Calculated properties

Measurements on AgGaS2 (I-42d) find a formation enthalpy of -302.8 kJ/mol (298 K, EMF). PET-OMAD-S+D3(BJ) (machine-learned potential) gives chalcopyrite silver gallium sulfide (I-42d, no. 122) a ΔEf of -0.6 eV per atom.
DFT (PBE) gives a sheet of ZnSnI4Br2 an ionization potential (IP) of 6.3 eV.
optB86b-vdW predicts that iridium oxide (P4_2/mnm, no. 136) has an electronic density of states near the Fermi level (within about 0.2 eV) of 0.486 states/eV per atom.
DFT (PBEsol) predicts that Sc2In(11-20) (P6_3/mmc, no. 194) (10.0 Å film) has a surface energy σ of 1.3 J/m².
r2SCAN meta-GGA gives the neutral aluminum vacancy (V_{Al}) in B8 aluminum arsenide (72-atom cell) (remark: doubtful) an electronic density of states near the Fermi level (within about 0.4 eV) of 0.247 states/eV per atom.
DFT (PBEsol) predicts that Y2ScGaN4 (R-3m, no. 166) has a ΔEf of -1.4 eV per atom.
When MgSe (zincblende, F-43m) is measured, the band gap is 4.0 eV. GW (G0W0@PBE) predicts that NaCl-type magnesium selenide has a calculated band gap of 2.8 eV.
optB88-vdW gives tungsten on the tantalum site (W_{Ta}) in ordered Ta0.2Nb0.8N (P-6m2, no. 187) (1 in 4) an electronic density of states near the Fermi level (within about 0.4 eV) of 0.099 states/eV per atom.
PBE+D3(BJ) predicts that a nanosheet of MgAu2SiS4 (Pmn2_1, no. 31) (2 layers) has an ionization potential (IP) of 5.3 eV.
Experimentally, ZrS (P4/nmm) has a volume of 19.88 Å³/atom (diffraction). PET-OMat-S (machine-learned potential) gives WC-type ZrS (P-6m2) a V/N of 18 Å³/atom.
As measured, ZrSi2 (Cmcm) has a work function of 3.9 eV (approximate mid-value of reported values). DFT (PBE) gives zirconium disilicide(001) (Fddd, no. 70) (11.2 Å film) a workfunction of 3.4 eV.
DFT (PBE) predicts that the (10-10) surface of wurtzite MgO (P63mc) (5.7 Å film) has a mean nearest-neighbor separation of 1.904 angstrom, a height difference between the highest and lowest nuclei in the film of 3.671 angstrom and a min. internuclear distance of 1.889 angstrom.
DFT (PBE) predicts that FeCo2Ni (Pmm2, no. 25) has an electronic density of states near the Fermi level (within about 0.4 eV) of 1.065 states/eV per atom, a near-EF spin polarization of -41.64 % and a maximum local spin moment of 2.463 μ_B.
When bulk ZnGeN2 (Pna21) is measured, the band gap is 3.2 eV. DFT (PBE) predicts that the (010) surface of orthorhombic ZnGeN2 (Pna21) (13.0 Å film) has a calculated band gap of 1.5 eV.
r2SCAN meta-GGA predicts that HfTaNbC3 (I4mm) has a unit cell dimension a of 3.199 angstrom and a lattice constant c of 13.56 angstrom.
HSE06 hybrid DFT gives germanium on the phosphorus site (Ge_{P}) in TiPBr (P3m1, no. 156) (1 in 9) (remark: doubtful: the k-mesh, or the interpolation on it, may be too coarse) a calculated largest gap near EF of 0.680 eV and a calculated energy gap between occupied and unoccupied states of 0.234 eV.
DFT (PBE) gives In2GaAsSb2 (Imm2, no. 44) a unit cell dimension a of 4.482 angstrom, a lattice constant b of 13.49 angstrom, a lattice constant c of 6.331 angstrom, a mass per unit volume of 5.358 g/cc, a mean nearest-neighbor separation of 2.658 angstrom and a min. internuclear distance of 2.602 angstrom.
DFT (PBE) predicts that CdHgZn2S4(010) (Cm, no. 8) (7.9 Å film) has an ionization potential (IP) of 5.9 eV.
PBE+D3 predicts that BiSbSeTe2 (R3m, no. 160) (remark: doubtful: it includes the strain energy of another functional's geometry) has a ΔEf of -0.3 eV per atom.
DFT (PBE) gives a nanosheet of 3R-tungsten disulfide (R3m, no. 160) (1 layer) (remark: doubtful) a hole effective mass (harmonic mean over directions) of 0.404 mₑ.
DFT (PBE) gives Ni3In2Sb2(001) (C2/m, no. 12) (15.4 Å film) a mean nearest-neighbor separation of 2.589 angstrom, a height difference between the highest and lowest nuclei in the film of 13.57 angstrom and a min. internuclear distance of 2.505 angstrom.
DFT (PBE) predicts that ordered Sn0.5Ge0.5(0001) (R-3m, no. 166) (14.1 Å film, hydrogen-capped) (remark: doubtful) has an electronic density of states near the Fermi level (within about 0.2 eV) of 0.029 states/eV per atom.
DFT (PBE) predicts that a nanosheet of In4AlGaSe6 (remark: doubtful: it includes the strain energy of another functional's geometry) has a ΔE_mix vs. isostructural 2D In2GaSe3 and 2D In2AlSe3 of 0.709 meV per atom.
optB88-vdW gives MgCNi3 (Pm-3m, no. 221) (remark: doubtful) an electronic density of states near the Fermi level (within about 0.4 eV) of 0.659 states/eV per atom.